crystal  symmetry  system  method  remark  magnetization M [μB/atom]  measured
TiCo2Al  Fm-3m  on the lattice of TiAg2Al  PBEsol  -  0.26  unstrained TiCo2Al (L2_1, Fm-3m): saturation moment per atom = 0.177 μB
tetragonal TbAgTe$_2$  #113  -  PBEsol  -  0.00  -
rhombohedral Mn$_2$YBiO$_6$  #146  -  HISS  -  0.80  -
tetragonal TiMoCo$_6$  #123  using the TiMoRu$_6$ cell parameters  PBEsol  doubtful  0.46  -
rhombohedral lanthanum orthoferrite  #167  -  vdW-DF2  -  0.61  LaFeO3 (orthorhombic perovskite, Pnma): saturation moment per atom = 0.0088 μB (single crystal, in a saturating field, weak ferromagnetic moment of canted antiferromagnet)
Mn5NiSn2N2  I4/mmm  -  HSE06  doubtful  1.82  -
L12 CrPt$_3$  #221  (001)-plane biaxial strain: +1.5%  HSE06  -  0.75  CrPt3 (Pm-3m): net moment = 0.63 μB/atom (from the magnetisation, on an annealed alloy)
tetragonal VMn$_2$Ga  #123  -  LDA  doubtful: the result may owe much to the strain of another method's geometry  0.55  VMn2Ga (Fm-3m): net moment = 0.47 μB/atom (at 5 K, on a polycrystal)
rhombohedral Cd$_3$MnSe$_4$  #160  -  AM05  not the ground state  0.62  -
CuCrO2  Cmcm  +3% uniaxial strain along [100]  vdW-DF-cx+U  -  0.00  -
rhombohedral GdGa$_3$O$_6$  #146  +2.4% uniaxial deformation along [0001], cell otherwise fixed  MGGAC  -  0.70  -
Co2GaGe  Fm-3m  +4.5% biaxial strain in the (001) plane, other dimensions held  HSE06  -  0.50  -
trigonal ReFeNi  #156  -  WC  not the ground state  0.65  -
tetragonal FeAsO$_4$ (ferric arsenate)  #109  -  BLYP+U  -  0.83  -
tetragonal B2Fe2Tb  No. 139  -  PBEsol  -  1.41  -
rhombohedral RbCrF$_6$  #148  (0001)-plane biaxial strain: -1.2%  r²SCAN  -  0.12  -
orthorhombic PrMn$_2$SiGe  #63  -  MS1  doubtful  1.22  -
Ni2Si  Fm-3m  on the lattice of Ir2Si  LDA  -  0.00  -
MnSb2  I4/mcm  -  rev-vdW-DF2  -  0.92  -
orthorhombic Co$_4$CuAgAl$_2$  #65  -  PBEsol  doubtful: it relaxed to a cell whose proportions differ from the given one's by over 8%  0.52  -
Ta2Mn3Si  R-3m  -  HSE06  -  1.36  -
wolframite-type NiMoO4  P2/c  +2% biaxial strain in the (010) plane, other dimensions held  r2SCAN+rVV10  not the ground state  0.33  -
VNi2Sn  Fm-3m  on the lattice of NbNi2Sn  LDA  -  0.14  -
tetragonal TaCo$_3$  #139  -  LDA (VWN)  -  0.51  -